DFT results

ZnGaON (Pmc21) | r2SCAN meta-GGA | Ga–N nearest-neighbor distance: 1.89 angstrom | Ga–O nearest-neighbor distance: 1.93 angstrom | Zn–N nearest-neighbor distance: 1.98 angstrom
ordered Mg0.5Cd0.5Te0.5Se0.5 (I2_12_12_1) | r²SCAN+SOC | electrical conductivity per relaxation time σ/τ of the undoped material at 900 K: 0.00017 ×10¹⁸ per Ω m s
Cu2BS3 (Cc) | r2SCAN meta-GGA | maximum phonon wavenumber: 673 cm-1 | mean phonon frequency: 293 cm-1 | first-moment Debye temperature: 562 K | largest frequency gap in the phonon band structure: 92 cm-1 | E_ZPE: 54.5 meV/atom | specific heat at constant volume at 298 K: 0.528 J/(g K)
LiPdGaF6 (P-31c) | r²SCAN and HSE06 | centre of the most intense infrared absorption band: 412 cm-1 | integrated IR intensity (strongest peak): 549 km/mol | sum of infrared (IR) band intensities: 2543 km/mol | highest polar longitudinal optical phonon frequency: 594 cm-1
Sr2MgAu4Al3 (P-4m2) | r2SCAN meta-GGA | electron–phonon coupling constant λ: 0.61 | Σλ_ν/λ for the three lowest phonon branches (ν = 1–3): 35 % | superconducting transition temperature: 1.3 K | superconducting Tc from anisotropic theory: 1.4 K | McMillan superconducting critical temperature: 1.6 K | critical temperature T_c estimated with the Allen–Dynes equation: 1.7 K
MgTiWP3O12 (Cc) | r²SCAN+U | one-dimensional rms displacement of Mg atoms at 0 K: 0.059 angstrom | one-dimensional rms displacement of Ti atoms at 0 K: 0.040 angstrom | one-dimensional rms displacement of W atoms at 0 K: 0.028 angstrom | one-dimensional rms displacement of P atoms at 0 K: 0.039 angstrom | one-dimensional rms displacement of O atoms at 0 K: 0.059 angstrom
MgCuAs2O7 (P2_1/c), temperature: 300 K | r2SCAN meta-GGA | intragrain lattice thermal conductivity along a for a grain size of 100 nm: 2.1 W/mK | single-grain lattice thermal conductivity κ_l (b axis, 100 nm grain): 2.1 W/mK | intragranular κ_lat along the c axis (grain size 100 nm): 2.0 W/mK
Ga2TeS4 (I4/m) | r²SCAN and r²SCAN+rVV10 | highest polar longitudinal optical phonon frequency: 368 cm-1
InAgPdMg (F-43m) | r2SCAN meta-GGA | electron–phonon coupling constant λ: 0.33 | Σλ_ν/λ for the three lowest phonon branches (ν = 1–3): 49 % | superconducting transition temperature: 0.00 K | superconducting Tc from anisotropic theory: 0.00 K | Sommerfeld constant γ including the electron-phonon factor (1 + λ): 3.6 mJ/(K² mol of formula units) | N(E_F) for both spins: 0.28 per eV per atom
Al5Mo (P6_322), temperature: 600 K | r2SCAN meta-GGA (remark: metallic, and in good metals electrons carry most of the heat; by r2SCAN, their part is 62 W/(m K) at 300 K; the lattice part leaves out scattering by electrons, so may be too high) | κ_L along a: 5.3 W/mK | phonon thermal conductivity along b: 5.3 W/mK | κ_L along c: 7.2 W/mK
ordered In0.5GaAl0.5O3 (C2/c), n-type carriers | r²SCAN+SOC | Seebeck coefficient (1e+18 cm⁻³ doping, 900 K): -479 uV/K | Seebeck coefficient (1e+19 cm⁻³ doping, 900 K): -284 uV/K | Seebeck coefficient (1e+20 cm⁻³ doping, 900 K): -115 uV/K
BN (P-6m2) | r²SCAN+rVV10 | one-dimensional rms displacement of B atoms at 0 K: 0.052 angstrom | one-dimensional rms displacement of N atoms at 0 K: 0.052 angstrom
tetragonal SrC2 (I4/mmm), electrons | HSE06+SOC | Seebeck coefficient (1e+18 cm⁻³ doping, 900 K): -616 uV/K | Seebeck coefficient (1e+19 cm⁻³ doping, 900 K): -419 uV/K | Seebeck coefficient (1e+20 cm⁻³ doping, 900 K): -227 uV/K | Seebeck coefficient (1e+21 cm⁻³ doping, 900 K): -76 uV/K
LiTaO3 (Cmcm), electrons | r²SCAN+SOC | Seebeck coefficient (1e+18 cm⁻³ doping, 600 K): -590 uV/K | Seebeck coefficient (1e+19 cm⁻³ doping, 600 K): -393 uV/K | Seebeck coefficient (1e+20 cm⁻³ doping, 600 K): -209 uV/K | Seebeck coefficient (1e+21 cm⁻³ doping, 600 K): -71 uV/K
CsCuF4 (I4/mcm), electrons | r²SCAN+SOC (remark: The electrons are so heavy that they may hop rather than move in bands, which the calculation assumes) | Seebeck coefficient (1e+18 cm⁻³ doping, 300 K): -777 uV/K | Seebeck coefficient (1e+19 cm⁻³ doping, 300 K): -579 uV/K | Seebeck coefficient (1e+20 cm⁻³ doping, 300 K): -381 uV/K | Seebeck coefficient (1e+21 cm⁻³ doping, 300 K): -186 uV/K
ordered Sn0.25Ge0.75Se (Pm) | r²SCAN and r²SCAN+rVV10 (remark: signs depend on the cell's orientation) | bare electronic contribution to r33: 0.45 pm/V | bare electronic contribution to r11: -1.06 pm/V | bare electronic contribution to r51: 0.42 pm/V | bare electronic contribution to r13: 0.40 pm/V | bare electronic contribution to r62: -1.48 pm/V | bare electronic contribution to r53: -0.06 pm/V
LaTaP2O12S (Cc) | r2SCAN meta-GGA | centroid of the La-projected phonon DOS: 139 cm-1 | centroid of the Ta-projected phonon DOS: 185 cm-1 | centroid of the P-projected phonon DOS: 643 cm-1 | centroid of the S-projected phonon DOS: 696 cm-1 | centroid of the O-projected phonon DOS: 499 cm-1
3R-CaGe2 (R-3m) | r²SCAN+SOC (remark: The undoped crystal's own electrons and holes change the coefficient by 10 μV/K or more up to 10²⁰ per cm³ at 300 K, up to 10²⁰ at 600 K and up to 10²⁰ at 900 K, and the second set's often at heavier doping and lower temperature too. Those values, of which some even have their sign reversed, hang on the overlap, and on giving electrons and holes the same relaxation time. r2SCAN can close a real gap) | 300 K intrinsic carrier concentration: 4.5e+20 cm⁻³ | 600 K intrinsic carrier concentration: 4.7e+20 cm⁻³ | 900 K intrinsic carrier concentration: 5.1e+20 cm⁻³
matlockite-type BiOI, hole carriers | HSE06+SOC | Seebeck coefficient (1e+18 cm⁻³ doping, 900 K): 807 uV/K | Seebeck coefficient (1e+19 cm⁻³ doping, 900 K): 609 uV/K | Seebeck coefficient (1e+20 cm⁻³ doping, 900 K): 411 uV/K | Seebeck coefficient (1e+21 cm⁻³ doping, 900 K): 216 uV/K
Bi4RuI2 (I4/m) | HSE06+SOC | thermoelectric power of the undoped crystal at 600 K with density-of-states scattering: -684 uV/K | thermoelectric power of the undoped crystal at 900 K with density-of-states scattering: -478 uV/K
Ba2SnTe2S2 (P21/m), at 300 K | r²SCAN+rVV10 | 50% thermal conductivity accumulation frequency at 100 nm grain size: 32 cm-1 | 90% thermal conductivity accumulation frequency at 100 nm grain size: 108 cm-1
Fe2Mg3O7 (Cmc2_1), temperature: 600 K | r²SCAN+U | median phonon MFP for thermal transport: 7.7 nm | κ-weighted median phonon speed: 3.8 km/s | κ-weighted median phonon relaxation time: 1.6 ps
Sr2IrO5 (Pnma) | r2SCAN meta-GGA | Ir–O nearest-neighbor distance: 1.86 angstrom | Sr–O nearest-neighbor distance: 2.45 angstrom
zircon-type VPrO4 | r2SCAN meta-GGA (remark: 4f levels left out) | calculated lowest direct bandgap: 3.39 eV; vs experiment: band gap 3.06 eV (optical absorption)
HfCu4S4 (I-42m) | r2SCAN meta-GGA | average LO phonon energy: 28 meV
Ni4Hf3Sb2As2 (I-42m), temperature: 600 K | r2SCAN meta-GGA | size of cubic forces relative to harmonic forces in per cent for classical thermal motion: 19 | percent 4-phonon contribution to τ⁻¹ of heat-carrying phonons: 5 | percentage contribution of tunneling to thermal conductivity: 5
ordered CuIn0.5Ga0.5Te2 (I-4) | r²SCAN and r²SCAN+rVV10 | highest polar longitudinal optical phonon frequency: 207 cm-1
In3CuP2S2 (P-4m2) | r²SCAN+SOC (remark: The undoped crystal's own electrons and holes change the coefficient by 10 μV/K or more up to 10¹⁸ per cm³ at 300 K, up to 10¹⁹ at 600 K and up to 10²⁰ at 900 K, and the second set's often at heavier doping and lower temperature too. Those values, of which some even have their sign reversed, hang on the gap, and on giving electrons and holes the same relaxation time. r2SCAN usually makes a gap too narrow. HSE06 gives these bands a gap of 1.02 eV) | intrinsic S at 300 K: -386 uV/K | intrinsic S at 600 K: -196 uV/K | intrinsic S at 900 K: -146 uV/K
AgGeF5 (C2/c) | r2SCAN meta-GGA (remark: has imaginary modes) | softest phonon mode frequency (negative if unstable): -43 cm-1 | maximum phonon wavenumber: 726 cm-1 | highest long-wavelength LO phonon frequency ω_LO: 726 cm-1
MnCuTe4O10 (P4_2/nbc), temperature: 300 K | r²SCAN+U | κ_L along a: 1.2 W/mK | phonon thermal conductivity along b: 1.2 W/mK | κ_L along c: 2.2 W/mK
BaLaAgO3 (P21/m), electrons | HSE06+SOC | Seebeck coefficient (1e+18 cm⁻³ doping, 600 K): -649 uV/K | Seebeck coefficient (1e+19 cm⁻³ doping, 600 K): -452 uV/K | Seebeck coefficient (1e+20 cm⁻³ doping, 600 K): -264 uV/K | Seebeck coefficient (1e+21 cm⁻³ doping, 600 K): -116 uV/K
GaInZn3O6 (R3m), n-type carriers | HSE06+SOC | (S²σ/τ)_max at T = 300 K: 2.1 ×10¹⁰ W/(m K² s) | (S²σ/τ)_max at T = 600 K: 5.7 ×10¹⁰ W/(m K² s) | (S²σ/τ)_max at T = 900 K: 10 ×10¹⁰ W/(m K² s)